At the BEEF-vdW level, Sc2NiAg (P4/mmm) shows a density of states within about 0.2 eV of the Fermi level of 0.833 states/eV per atom and a mean Fermi velocity of 3.941 10⁵ m/s.

At the DFT (r2SCAN) level, Cd$_{3}$PBrI$_{2}$ (Pm, #6) (cell parameters taken from Cd$_{3}$PClI$_{2}$) shows a lowest optical phonon at the zone centre (negative if imaginary) of 22.79 cm⁻¹, a mean electronic relative permittivity of 4.864 and a long-wavelength refractive index (mean over directions) of 2.205.

At the hybrid DFT (HSE06) level, CdHg$_{2}$Se$_{2}$Te (Cmc2$_{1}$, #36) shows a theoretical smallest direct gap of 0.459 eV.

At the hybrid DFT (HSE06) level, D022 TaAl3 (I4/mmm) (-1% biaxial strain in the (001) plane) shows a density of states within about 0.2 eV of the Fermi level of 0.108 states/eV per atom, an energy relative to the unstrained cell of 3.535 meV/atom and a mean in-plane stress, positive in tension of -3.699 GPa.

In the lab, unstrained LaAlO3 (perovskite, R-3c) shows a band gap of 5.6 eV. According to r2SCAN0, rhombohedral lanthanum aluminate (under +0.75% shear between [1$\bar{1}$00] and [11$\bar{2}$0]) (remark: doubtful: the cell may not be fully relaxed) has a theoretical band gap of 6.30 eV.

At the DFT (r2SCAN) level, HfNbCN (I4$_{1}$md, #109) shows a volume of 11.5 Å³/atom.

At the DFT (PBEsol) level, TaRuP (F-43m) shows a volume of 16.2 Å³/atom.

According to DFT (r2SCAN), Ga2Sb4N3As3 (Pmm2) has a lowest optical phonon at the zone centre (negative if imaginary) of -327.3 cm⁻¹.

At the DFT (PBEsol) level, Li$_{3}$Ga (Fm$\bar{3}$m, #225) ((110)-plane biaxial strain: -3.6%) shows a density of states within about 0.2 eV of the Fermi level of 0.376 states/eV per atom, a mean Fermi velocity of 8.293 10⁵ m/s, an energy relative to the unstrained cell of 9.454 meV/atom and a mean in-plane stress, positive in tension of -2.978 GPa.

As measured, Ba2ZnWO6 (Fm-3m) has a volume of 13.37 Å³/atom (diffraction). At the DFT (LDA) level, double perovskite barium zinc tungstate shows a volume of 12.8 Å³/atom.

According to DFT (PBEsol), V$_{3}$Mn$_{6}$ZnCd$_{2}$ (Cmmm, #65) (remark: doubtful) has a magnetic moment of 0.75 μB/atom.

According to r2SCANh+SOC, HgZn$_{3}$S$_{3}$Te (R3m, #160) (uniaxial [1$\bar{1}$00] strain of +1.6%, laterally clamped) has an energy relative to the unstrained cell of 1.768 meV/atom and a uniaxial stress, positive in tension of 1.587 GPa.